As measured, Mg0.25Zn0.75O (alloy, wurtzite, P63mc) has a band gap of 3.8 eV (film, 300 K, optical absorption). Calculations on the (100) surface of MgZn3O4 (space group C2/m) (11.0 Å film) with mTASK yield a calculated energy band gap of 3.17 eV.
Calculations on neutral V$_\text{Ga}$ (site 1 of 4) in ordered In$_{0.375}$Ga$_{0.5}$Al$_{0.125}$Sb (space group Cm) (48-site supercell, all Δμ = 0 relative to the elemental phases) with r2SCAN yield a defect formation enthalpy ΔH$_f$ of 2.54 eV.
Calculations on FeMnMo$_2$V$_4$ (space group Pmm2) with HSE06 yield a formation enthalpy of 0.16 eV/atom.
With r2SCAN, we obtain for the (11$\bar{2}$0) Co$_4$Rh$_3$ surface (space group R$\bar{3}$m) (film 6.5 angstroms in thickness) a density of electronic states g(E) within roughly 0.2 eV on either side of the Fermi level of 0.866 states/eV per atom and a maximum local spin moment of 2.214 μB.
Calculations on the (110) ordered Cd$_{0.5}$Hg$_{0.5}$Te surface (space group I$\bar{4}$2d) (film 13.8 angstroms in thickness) with HISS yield a calculated direct gap E$_g$,dir of 1.650 eV.
Calculations on Te substituting for S (next to 2 As) in As2S5 (space group Fdd2) (3.33% Te) with HSE06 (remark: doubtful) yield a unit cell dimension a of 11.45 Å, a cell parameter along the c axis of 7.009 Å and a volume change per atom of 1.569 %.
Experiment gives bulk YSi (Cmcm) a band gap of 0 eV (metallic, no gap). Calculations on the (001) CrB-type YSi surface (space group Cmcm) (film 5.7 angstroms in thickness) with HSE06 yield a calculated energy band gap of 0.00 eV.
Calculations on the (010) Mo$_2$WVSi$_8$ surface (space group Cmm2) (film 11.7 angstroms in thickness) with HISS+SOC yield a density of electronic states g(E) within roughly 0.2 eV on either side of the Fermi level of 0.295 states/eV per atom.
With OFR2, we obtain for a neutral Ge vacancy in Rh2ZnGe (space group Fm-3m) (32-atom cell) a density of electronic states g(E) within roughly 0.4 eV on either side of the Fermi level of 0.267 states/eV per atom.
Calculations on a neutral Ga-on-Bi antisite in SrGaBi (space group Pnma) (24-atom cell) with MS1 yield a density of electronic states g(E) within roughly 0.4 eV on either side of the Fermi level of 0.289 states/eV per atom.
Calculations on neutral V$_\text{Ti}$ in Zn$_9$Ti$_2$La (space group C2/m) (36-site supercell, all Δμ = 0 relative to the elemental phases) with HSE06 (remark: doubtful: it includes the strain energy of another functional's geometry) yield a defect formation enthalpy ΔH$_f$ of 2.42 eV.
Experimentally, HfS0.8Se1.2 (alloy, CdI2-type layered hexagonal, P-3m1) has a band gap of 1.54 eV (300 K, optical absorption). With PBE0, we obtain for Hf5S4Se6 (space group P-1) a calculated largest eigenvalue gap in the neighborhood of the Fermi level of 1.998 eV and a calculated occupied-unoccupied gap of 1.998 eV.
Calculations on a slab cut parallel to the (100) plane of CoZrHfAs (thickness t ≈ 10 Å (ordered-cell indices), Bi substitution at the outermost As sites) with HSEsol yield a density of electronic states g(E) within roughly 0.2 eV on either side of the Fermi level of 0.509 states/eV per atom.
Calculations on D022 TaAl3 (space group I4/mmm) with vdW-DF3-opt1 yield a density of electronic states g(E) within roughly 0.4 eV on either side of the Fermi level of 0.179 states/eV per atom.
With r2SCAN, we obtain for the (101) Pd$_4$Te surface (space group P$\bar{4}$2$_1$c) (film 7.9 angstroms in thickness) an electron work function of 4.40 eV.
Calculations on Ir7Rh3 (space group C2/m) with MACE-MPA-0 (machine-learned potential) yield a formation enthalpy of -0.01 eV/atom.
With r2SCAN, we obtain for the (0001) surface plane of KRb2As (space group P63/mmc, No. 194) (film 10.7 angstroms in thickness) a specific surface energy of 0.17 J/m².
Calculations on a neutral O vacancy (site 1 of 3) in a sheet of PdN2O6 (36-atom cell) with HSE06 yield a calculated largest eigenvalue gap in the neighborhood of the Fermi level of 3.677 eV and a calculated occupied-unoccupied gap of 3.677 eV.
With BEEF-vdW, we obtain for TaSi (space group P2$_1$3) a formation enthalpy of -0.44 eV/atom.
With PET-OMat-S (machine-learned potential), we obtain for In$_3$MgCo (space group Pm$\bar{3}$m) a compression modulus of 52 GPa.
With r2SCAN, we obtain for Fe$_2$TiZr$_3$As$_3$ (space group Amm2) a density of electronic states g(E) within roughly 0.4 eV on either side of the Fermi level of 0.575 states/eV per atom, a spin polarization ratio near the Fermi energy of -31.57 %, a G$_{Hill}$ of 75.75 GPa, a Young's modulus (Voigt–Reuss–Hill average) of 192.8 GPa, a maximum local spin moment of 2.422 μB and an alloy formation enthalpy from the Amm2 parent compounds Ti$_4$Fe$_2$As$_3$ and Zr$_4$Fe$_2$As$_3$ of -64.57 meV/atom.
Calculations on the (100) CrWB surface (space group Pnma) (film 8.8 angstroms in thickness) with HSE06 (remark: doubtful: it includes the strain energy of another functional's geometry) yield a specific surface energy of 3.66 J/m².
With LDA, we obtain for WSeS (space group Cm) (remark: doubtful: it includes the strain energy of another functional's geometry) an alloy formation enthalpy from the R3m parent compounds WS$_2$ and WSe$_2$ of -0.775 meV/atom.
With BEEF-vdW, we obtain for the (110) surface of Ca2PdAu (space group Fm-3m) (5.0 Å film) (remark: doubtful) a density of electronic states g(E) within roughly 0.2 eV on either side of the Fermi level of 0.500 states/eV per atom.
Calculations on an atomically thin sheet of ordered MoSSe$_{0.5}$Te$_{0.5}$ (space group Cm) (N = 2 layers) with rev-vdW-DF2 (remark: doubtful) yield a CBM depth below vacuum of 4.98 eV.
With r2SCAN, we obtain for ZnLi$_3$Ru$_2$Zr$_6$ (space group I4mm) a density of electronic states g(E) within roughly 0.4 eV on either side of the Fermi level of 0.849 states/eV per atom, a G$_{Hill}$ of 39.19 GPa, a Young's modulus (Voigt–Reuss–Hill average) of 103.0 GPa, an alloy formation enthalpy from the P4/mmm parent compounds Zr$_3$RuZn$_2$ and Zr$_3$RuLi$_2$ of -18.53 meV/atom, an isotropic Poisson ratio (VRH) of 0.314 and a polycrystalline longitudinal elastic wave velocity v$_l$ of 4.760 km s⁻¹.
Calculations on Au$_4$Cu$_2$Pd (space group P4/mmm) with PBEsol yield a density of electronic states g(E) within roughly 0.4 eV on either side of the Fermi level of 0.298 states/eV per atom and an alloy formation enthalpy from the P4/mmm parent compounds PdAu$_6$ and PdCu$_6$ of -59.09 meV/atom.
With PBE0, we obtain for Cl substituting for Se (site 2 of 2) in Se2S (space group P21) (1 in 24) (remark: doubtful) a calculated largest eigenvalue gap in the neighborhood of the Fermi level of 1.650 eV.
Measurements on Al2GaN3 (alloy, P63mc) find a band gap of 4.87 eV (film, optical transmittance and reflectance). With PBEsol, we obtain for Al$_2$GaN$_3$ (space group P31m) a calculated largest eigenvalue gap in the neighborhood of the Fermi level of 3.328 eV and a calculated occupied-unoccupied gap of 3.328 eV.
Calculations on neutral V$_\text{Rh}$ (12-fold site) in Rh$_3$YP (space group I4mm) (supercell size: 25 atoms) with r²SCAN+rVV10+SOC (remark: doubtful: the average over energy may be far from the value at the Fermi level itself, and can even change the other way) yield a density of electronic states g(E) within roughly 0.4 eV on either side of the Fermi level of 0.535 states/eV per atom.
Calculations on neutral O$_\text{i}$ in Cu$_2$Au$_4$Sr$_3$ (space group C2/m) (supercell size: 27 atoms) with r2SCAN yield a density of electronic states g(E) within roughly 0.4 eV on either side of the Fermi level of 0.324 states/eV per atom.
Calculations on neutral V$_\text{Y}$ (next to 2 As, 1 Sb and 3 Se) in Y$_4$SbAsSe$_2$ (space group P2/m) (32-site supercell, all Δμ = 0 relative to the elemental phases) with HSE06 (remark: doubtful: it includes the strain energy of another functional's geometry) yield a defect formation enthalpy ΔH$_f$ of 2.29 eV.